1. trigonal Mg₂SiO₄ (P3̄m1, no. 164), Se_{Si}, 1 out of 6: AM05 (remark: doubtful: it includes the strain energy of another functional's geometry) energy of substitution 7.65 eV
2. Rh4CoAl5 (P4/mmm), Ni substituting for Co, 1 in 4: PBEsol length of lattice vector a 2.954 angstrom, cell length c 14.66 angstrom, ⟨d_NN⟩ (dopant site, 8-fold coordination) 2.497 angstrom, ΔV_atom/V_atom 0.192 %
3. trigonal Cu₄Al(0001) (P3̄m1, no. 164), 20.3 Å thick: HSE12s (remark: doubtful) vacuum work function 4.83 eV
4. hexagonal Ga₂S₃ (P6₁, no. 169), Se_{Ga} (site 1 of 2), 1 out of 12: LDA (remark: doubtful: the moment doesn't fit the electron count, so bands are partly filled on this k-mesh) net μ_spin per cell 0.875 μB, highest spin magnetic moment among all atomic sites 0.156 μB
5. Bi₂SSeI₂, Cl_{I} (site 2 of 2) in a sheet, 1 out of 12: r2SCAN (remark: doubtful) valence band maximum below the vacuum level 6.39 eV
6. hexagonal Hf₃Rh₂NiGa₃ (P6̄2m, no. 189): PET-OMat-S (machine-learned potential) lowest Γ-point phonon frequency excluding acoustic modes (imaginary reported as negative) 84.46 cm-1
7. tetragonal BaScZn₂(110) (P4/mmm, no. 123), 5.0 Å thick: PBEsol density of states within about 0.2 eV of the Fermi energy 1.052 states/eV per atom
8. rhombohedral SiSbSe₃ (R3̄, no. 148), two-dimensional crystal, 2-layer stack: r2SCAN+D3(BJ) conduction band minimum below the vacuum level 4.21 eV
9. monoclinic Zr₂Ti₂C₃(001) (C2/m, no. 12), 5.3 Å thick: PBEsol density of states within about 0.2 eV of the Fermi energy 0.975 states/eV per atom
10. orthorhombic NbRu₂NiAl₂(010) (Amm2, no. 38), 4.2 Å thick: HSE06 theoretical electronic band gap 0.00 eV
11. Pt2NiTe6 (P-31m): HSE06 density of states within about 0.4 eV of the Fermi energy 0.302 states/eV per atom
12. monoclinic Ti₂Ta₂Nb₂C₃ (C2/m, no. 12): PET-MAD-S 1.6 (machine-learned potential) (remark: doubtful: it relaxed to a cell whose proportions differ from the given one's by over 8%) formation energy -0.73 eV per atom
13. triclinic MgHg₂STeSe (P1, no. 1): WC (remark: doubtful: it includes the strain energy of another functional's geometry) energy of mixing ΔE_mix (reference states: MgHg₂STe₂ and MgHg₂SSe₂, both in space group Cm) -7.932 meV atom⁻¹
14. Sn2GeSi (I-42d), (110) surface, 6.4 Å film, hydrogen-capped: MS1 theoretical E_g (direct) 1.724 eV
15. tetragonal Pb₈Te(001) (I4/mmm, no. 139), 5.0 Å thick: r2SCAN+SOC (remark: doubtful: it includes the strain energy of another functional's geometry) E_surf 0.16 J/m2
16. monoclinic MgZr₂(101̄1) (C2/m, no. 12), 5.5 Å thick: r2SCAN+SOC density of states within about 0.2 eV of the Fermi energy 0.865 states/eV per atom
17. Ga2S2Te (I41md), P substituting for S, 1 in 12: vdW-DF-cx (remark: doubtful) net μ_spin per cell 0.245 μB, highest spin magnetic moment among all atomic sites 0.078 μB
18. tetragonal HfPd₂Cu(110) (P4/mmm, no. 123), 4.7 Å thick: PBEsol (remark: doubtful) density of states within about 0.2 eV of the Fermi energy 0.429 states/eV per atom
19. LaRhPdSi2 (I-4m2): r2SCAN length of lattice vector a 4.199 angstrom, cell length c 10.13 angstrom
20. orthorhombic Si₁₃C (Imm2, no. 44), neutral Siᵢ, C-rich environment, 28 atoms per supercell: r2SCAN E_form 1.77 eV
21. orthorhombic HfSi₂C₃ (Imm2, no. 44): mTASK theoretical electronic band gap 1.04 eV
22. SrCuMnTe3 (P21/m): r2SCAN cell volume per atom 28.1 Å³/atom
23. hexagonal YAuSi(101̄0) (P6̄2m, no. 189), 12.0 Å thick: r2SCAN average nearest-neighbor distance 2.700 angstrom, separation of the film's two opposite outermost atomic planes 10.96 angstrom, shortest nearest-neighbor distance 2.577 angstrom
24. trigonal Zr₃RhNiAuZn₃ (P3, no. 143), neutral Au_{Zr}, 27-atom simulation cell, with respect to the elemental phases: HSE06 (remark: doubtful: it includes the strain energy of another functional's geometry) E_form 1.60 eV
25. hexagonal Ni₂Ge (P6₃/mmc, no. 194), Cr_{Ge}, x_Cr = 25%: PBEsol+DMFT largest persistent d-electron local moment in the paramagnet 3.272 μB, maximum instantaneous local moment of a d shell 3.578 μB
26. HfMoO4 (I41/amd), (110) surface, 3.5 Å film: HSE06 average nearest-neighbor distance 1.970 angstrom, separation of the film's two opposite outermost atomic planes 1.895 angstrom, shortest nearest-neighbor distance 1.965 angstrom
27. WTe2 (P-6m2), sheet, 3 layers: r2SCAN+rVV10 average nearest-neighbor distance 2.722 angstrom, thickness t measured between outermost atomic centres 18.06 angstrom, average layer spacing d_avg 7.231 angstrom
28. monoclinic RbAg₃Se₂ (C2/m, no. 12): PET-OMat-S (machine-learned potential) cell volume per atom 25.9 Å³/atom; vs lab value: volume = 24.75 Å³/atom (diffraction)
29. monoclinic InAl₃Ga₂Te₃Se₃ (Cm, no. 8): PET-OMAD-S+D3(BJ) (machine-learned potential) K_0 31 GPa
30. orthorhombic Mn₂CoAl₂B₂(100) (Cmmm, no. 65), 4.3 Å thick: HSE06 vacuum work function 4.36 eV
31. tetragonal ordered Ga₀.₈Al₀.₂Sb(100) (I4̄, no. 82), 9.7 Å thick: HSE06 theoretical electronic band gap 1.02 eV; vs lab value: Ga0.8Al0.2Sb (alloy, F-43m): band gap = 0.94 eV (300 K, cast ingot, p-type 8.6e17 to 2.8e18 cm-3, optical)
32. monoclinic Zr₅Ni₂(100) (C2/c, no. 15), 7.6 Å thick: r2SCAN density of states within about 0.2 eV of the Fermi energy 0.802 states/eV per atom